Task: estimate the DFT (LDA) result for Mo4S7Se (Cm) (remark: doubtful: it includes the strain energy of another functional's geometry).
Answer: formation energy -1.04 eV per atom

Q: What does hybrid DFT (HSE06) give for a two-dimensional crystal of H2NiO2 (P-3m1) (1-layer)?
A: The magnetic moment is 0.40 μB per atom.

Q: What does DFT (PBEsol) give for arsenic incorporated on the carbon sublattice (next to 4 Si) in SiGeC2 (P-4m2) (1 out of 16)?
A: The calculated widest gap near the Fermi level is 0.460 eV and the calculated gap between filled and empty levels is 0.000 eV.

Q: What does DFT (r2SCAN) give for a neutral platinum vacancy defect in MnPtFe6 (P4/mmm) (32-atom cell, chemical potentials of the pure elements) (remark: doubtful: it includes the strain energy of another functional's geometry)?
A: The formation energy is 1.62 eV.

Q: What does DFT (LDA) give for a two-dimensional crystal of Sb4SSe3Te2 (Cm) (1-layer) (remark: doubtful)?
A: The electron effective mass is 0.11 electron masses.

Task: estimate the DFT (PBEsol) result for a film, in (10-10) orientation, of Ta2WN3 (~9 Å thick, indexed on the ordered crystal's axes, outermost N replaced by As).
Answer: mean distance to the nearest neighbour 2.152 Å, height between the outermost atoms 9.783 Å and distance from a replaced site to the nearest atom of the rest of the film 2.636 Å

Task: estimate the DFT (PBEsol) result for PbSi3Ge2Sn2 (Fmm2).
Answer: mean distance from Pb to its 4 nearest neighbours 2.739 Å

Task: estimate the PBE0@PBE result for MgZnSe2 (10-10) (P63mc) (10.8 Å thick layer).
Answer: calculated smallest direct gap 3.421 eV

Task: estimate the DFT (PBEsol) result for a neutral molybdenum-on-tungsten antisite (site 1 of 3) in W3MoO12 (P4mm) (supercell size: 32 atoms).
Answer: mean outward shift of the defect site's first shell of neighbours -0.009 Å and largest shift of a host atom 0.015 Å

Q: What does DFT (LDA) give for Sc2VN3 (10-10) (P-3m1) (7.9 Å thick layer)?
A: The mean distance to the nearest neighbour is 2.014 Å, the distance between the film's outermost nuclei is 6.769 Å and the shortest distance between two atoms is 1.833 Å.

Task: estimate the DFT (r2SCAN) result for ferrite (Fe).
Answer: lattice constant a 2.865 Å
When it is measured, a = 2.93 Å (δ, bcc).

Task: estimate the DFT (PBEsol) result for a neutral Nb-on-Hf antisite in HfTaNbC3 (Imm2) (30-atom cell, from the pure elements).
Answer: formation energy 0.85 eV

Task: estimate the DFT (PBE) result for the (11-20) surface of ZnSiN2 (P3m1) (4.6 Å film).
Answer: ionization energy 5.59 eV

Q: What does DFT (PBE) give for N substituting for S (site 3 of 3) in Cd4S3Se (R3m) (1 in 12) (remark: doubtful)?
A: The net spin moment of the cell is 0.456 μB and the largest spin moment on one atom is 0.067 μB.

Q: What does SCAN give for indium incorporated on the germanium sublattice in ilmenite-type MnGeO3 (1 out of 8)?
A: The net spin moment of the cell is 1 μB and the largest spin moment on one atom is 4.399 μB.

Task: estimate the DFT (PBEsol) result for YPtGa (P-62m).
Answer: density of states within about 0.2 eV of the Fermi level 0.674 states/eV per atom

Task: estimate the DFT (LDA) result for zinc at a substitutional site in Ni (Fm-3m) (12.5% Zn substitution).
Answer: density of states within about 0.4 eV of the Fermi level 1.312 states/eV per atom, spin polarisation near the Fermi level -37.03 %, net spin moment of the cell 2.904 μB and largest spin moment on one atom 0.420 μB

Task: estimate the GFN1-xTB (tight binding) result for neutral interstitial oxygen in CSi7 (Amm2) (supercell size: 32 atoms).
Answer: density of states within about 0.4 eV of the Fermi level 0.154 states/eV per atom

Task: estimate the vdW-DF-C09 result for fcc Ir (Fm-3m).
Answer: density of states within about 0.2 eV of the Fermi level 0.911 states/eV per atom and mean Fermi velocity 7.976 10⁵ m/s

Q: What does PBE+D3 give for GaSb-I?
A: The bulk modulus is 50 GPa.
In the lab, it shows a bulk modulus of 57 GPa.

Q: What does DFT (PBEsol) give for ZnCdSn4O6 (Cm) (remark: doubtful: it includes the strain energy of another functional's geometry)?
A: The formation energy is -1.23 eV per atom.

Task: estimate the DFT (PBEsol) result for MnCoP (010) (Pnma) (3.4 Å thick layer).
Answer: magnetic moment 1.10 μB per atom

Task: estimate the DFT (r2SCAN) result for RuNiGe2 (010) (Pmn21) (11.2 Å thick layer).
Answer: mean distance to the nearest neighbour 2.394 Å, distance between the film's outermost nuclei 10.17 Å and shortest distance between two atoms 2.354 Å

Task: estimate the DFT (r2SCAN) result for GeSiO4 (010) (P21/c) (8.7 Å thick layer).
Answer: ionization energy 8.86 eV